rhombohedral CuGePS (space group R3m) by DFT (LDA) => volume 18.2 A^3/atom
tetragonal Hf2NbSb (space group P4/mmm) by PET-OMat-S (machine-learned potential) => E_f -0.32 eV atom⁻¹
AlN (space group F-43m), -1% uniaxial strain along [111] by DFT (LDA) => volume 10.1 A^3/atom [experiment: unstrained AlN (P63mc): volume 10.43 Å³/atom (diffraction)]
rhombohedral BiAlO3 (space group R3c) by r2SCAN+D3(BJ) => static k value 51.3 [experiment: static permittivity 94.2 (rhombohedral, ceramic, 298 K)]
rhombohedral In4GaP2Sb3 (space group R3m) by DFT (r2SCAN) => lowest ω_opt(Γ) (< 0 if imaginary) 28.42 cm⁻¹
epsilon1-Cu3Ge (space group Pmmn), +3% biaxial strain in the (010) plane by PET-OMAD-S (machine-learned potential) (remark: without LO-TO splitting) => highest-frequency Γ mode without LO–TO splitting 214 cm⁻¹
LiVN2 (space group I-42d) by SOGGA11 => conduction-band effective mass 0.62 m0
monoclinic YPb2NbO6 (space group C2/m) by SevenNet-0 (machine-learned potential) => G_Hill 45.53 GPa, VRH Young's modulus 122.1 GPa, ν_VRH 0.341, polycrystalline longitudinal sound velocity 4.948 km s⁻¹, polycrystalline transverse sound velocity 2.430 km s⁻¹, elastic-constant Debye temperature TD 330.1 K
tetragonal In2SeBr4 (space group I4/mmm) by DFT (LDA) => conduction-band effective mass 0.48 m0
rhombohedral SrPdZn2 (space group R3m) by DFT (PBEsol) => mean density of states in a window of roughly ±0.2 eV centred on EF 0.469 states/eV per atom, mean Fermi velocity ⟨vF⟩ 6.688 10⁵ m/s, G_Hill 22.52 GPa, VRH Young's modulus 59.40 GPa, second-order elastic constant C11 122.3 GPa, second-order elastic constant C12 62.85 GPa
hexagonal Ba2HgAuAs2 (space group P-6m2) by SevenNet-0 (machine-learned potential) => second-order elastic constant C44 10.51 GPa, ν_VRH 0.369, polycrystalline longitudinal sound velocity 2.763 km s⁻¹, polycrystalline transverse sound velocity 1.257 km s⁻¹, elastic-constant Debye temperature TD 135.9 K
orthorhombic RuGa2 (space group Fddd), pressurized to 3 GPa by DFT (r2SCAN) => length of lattice vector a 4.701 Å, lattice constant b 8.131 Å, unit-cell edge length c 8.654 Å, density 9.658 g cm⁻³, average nearest-neighbor distance 2.548 Å, distance from ruthenium to the closest atom in its first coordination shell 2.548 Å [experiment: RuGa2 (orthorhombic TiSi2 type, Fddd): a = 8.19, c = 8.712 Å (ceramic, powder XRD, on the paper's own axes)]
tetragonal LuSc3In4 (space group I4/mmm) by DFT (PBEsol) => lowest ω_opt(Γ) (< 0 if imaginary) 42.43 cm⁻¹
MgCd4ZnTe6 (space group P3m1) by DFT (r2SCAN) (remark: without LO-TO splitting) => highest-frequency Γ mode without LO–TO splitting 268 cm⁻¹
Ca2GdO3 (space group P-3m1) by DFT (PBEsol) (remark: not the ground state) => lowest ω_opt(Γ) (< 0 if imaginary) 123.5 cm⁻¹
trigonal Co2AlGe2 (space group P-3m1) by hybrid DFT (HSE06) => B0 156 GPa
orthorhombic GaTaO4 (space group Cmmm), ε_[100] = +2%, uniaxial by DFT (PBEsol) => volume 11.1 A^3/atom
rhombohedral MgTi2C (space group R-3m) by DFT (r2SCAN) => ρ0λ along c 25.38 10⁻¹⁶ Ω m²
hexagonal CsBr (space group P6_3/mmc), P63/mmc before relaxation by DFT (r2SCAN) => B0 12 GPa [experiment: CsBr (CsCl structure, Pm-3m): bulk modulus 15.93 GPa (293 K, adiabatic, ultrasonic pulse)]
sinoite (Si2N2O) by DFT (r2SCAN) => B0 137 GPa
monoclinic Y2AgF8 (space group C2/m), cell parameters taken from La2AgF8 by hybrid DFT (HSE06) => lowest ω_opt(Γ) (< 0 if imaginary) 35.38 cm⁻¹
V2MoRuN2 (space group C2) by optPBE-vdW => volume 11.3 A^3/atom
orthorhombic Mg6Cu2AuBi3 (space group Immm) by r2SCAN+SOC (remark: doubtful) => mean density of states in a window of roughly ±0.4 eV centred on EF 0.362 states/eV per atom
tetragonal Pt2CdCu (space group P4/mmm) by DFT (PBEsol) => second-order elastic constant C13 176.8 GPa, second-order elastic constant C33 227.4 GPa, second-order elastic constant C44 85.52 GPa, ħω_p (directional average) 6.644 eV, unscreened plasma energy in the basal plane 6.784 eV, unscreened plasma frequency along c 6.356 eV